Compound, Space group, Case, Functional, Remark, Result, expt.
InAuLaSr, F-43m, -, r²SCAN+SOC, -, volume 29 Å³/atom, -
Ba2C, P4/nmm, -, vdW-DF2, -, calculated band gap 0.0 eV, -
cesium chloride (CsCl), P63/mmc, -, HSE, -, volume 44 Å³/atom, CsCl (Pm-3m): volume = 35.04 Å³/atom (diffraction)
indium tantalate (InTaO4), I41/a, at the lattice parameters of BiTaO4, HSE, without LO-TO splitting, highest zone-center phonon frequency 753 cm-1, "unstrained InTaO4 (P2/c): highest zone-centre phonon = 829 cm⁻¹ (powder, Raman scattering)"
W2Ru5Cu, Amm2, -, GGA-PBEsol, -, volume 14 Å³/atom, -
lithium tetraselenophosphate (Li3PSe4), I-42m, -, GGA-PBEsol, -, formation energy -0.7 eV/atom, -
Sn2Ni2BaO7, I4/mmm, -, rigid-ion Morse (force field), not the ground state, lowest optical phonon at the zone centre (negative if imaginary) 111.8 cm⁻¹, -
rhombohedral alite (tricalcium silicate), -, -0.5% strain applied along the [0001] axis, M06-2X, -, calculated smallest direct gap 7.058 eV, -
GaCu2Sr, C2/m, -, GGA-PBEsol, -, highest zone-centre vibration of the computed cell 233.0 cm⁻¹, -
HfAsP, P4/nmm, -, GGA-PBEsol, -, lowest optical phonon at the zone centre (negative if imaginary) 61.57 cm⁻¹, -
ZnCo2Si2, P4/mbm, -, r²SCAN, -, formation energy -0.2 eV/atom, -
CaSb2TiO6, R3, -, MS1, -, volume 15 Å³/atom, -
ordered Sr0.5Ca0.5IrFeSi2, C222, -, GGA-PBEsol, -, volume 16 Å³/atom, -
KAcSe2, R-3m, -, r²SCAN, -, lattice constant a 4.576 Å; lattice constant c 22.95 Å; density 5.076 g/cm³; mean distance to the nearest neighbour 3.200 Å; shortest distance from K to its first shell of neighbours 3.401 Å; longest distance from K to its first shell of neighbours 3.401 Å, -
GaHf2Sb3, P-4m2, at p = 1.5 GPa, GGA-PBEsol, -, volume 21 Å³/atom, -
In2Al2PAs3, P-4m2, +2% biaxial strain in the (110) plane, PET-MAD-S 1.6+D3(BJ) (machine-learned potential), -, "energy relative to the unstrained cell 5.532 meV/atom; mean in-plane stress, positive in tension 1.763 GPa", -